compound  symmetry  case  theory  volume [Å³ per atom]  expt.
TiGeO₄  F4̄3m  -  r2SCAN  22.7  -
AuBe5-type Ni₅Zr  F4̄3m  biaxial ε∥ = -1.6%, (111) plane  EAM (force field)  11.9  -
GeSi₂O₆  C2  biaxial ε∥ = +3.6%, (010) plane  LDA  12.4  -
Cu3AsP2Cl2  Fmm2  at 3 GPa  PBE  19.5  -
gamma'-MoC  P63/mmc  -  MACE-MPA-0 (machine-learned potential)  10.3  -
ZrTaWSi₆ (zirconium tantalum tungsten silicide)  P2  +1.5% uniaxial deformation along [010]  PET-MAD-S 1.6 (machine-learned potential)  14.7  -
Zn₂Mg₂SSe₃  Pm  -  PBEsol  23.4  -
HfTi3Si4  Pm  +1% biaxial strain in the (001) plane  PET-OMat-S (machine-learned potential)  15.7  -
tetragonal perovskite TiBaO₃  -  -  MACE-MPA-0 (machine-learned potential)  13.4  volume 12.85 Å³/atom (diffraction)
AgCu2Sn  Amm2  -0.75% biaxial strain in the (100) plane  PBEsol  15.3  -
ZnSnO3  R3m  +2.4% biaxial strain in the (0001) plane  PET-MAD-S 1.6+D3(BJ) (machine-learned potential)  11.9  -
Ga2CS  R3m  +2% uniaxial strain along [0001]  PET-OMat-S (machine-learned potential)  16.7  -
CoCu₃ intermetallic  C2/m  -  PET-OMat-S (machine-learned potential)  11.6  -
TiO₂ (titanium oxide)  Fd3̄m  -  CHGNet 0.3.0+D3(BJ) (machine-learned potential)  24.6  TiO2 (P42/mnm): volume 10.39 Å³/atom (300 K, diffraction)
CSi₃  R3m  biaxial ε∥ = -1.2%, (0001) plane  PBE  14.6  -
In2Ga3N5  R3m  -  LDA  12.8  -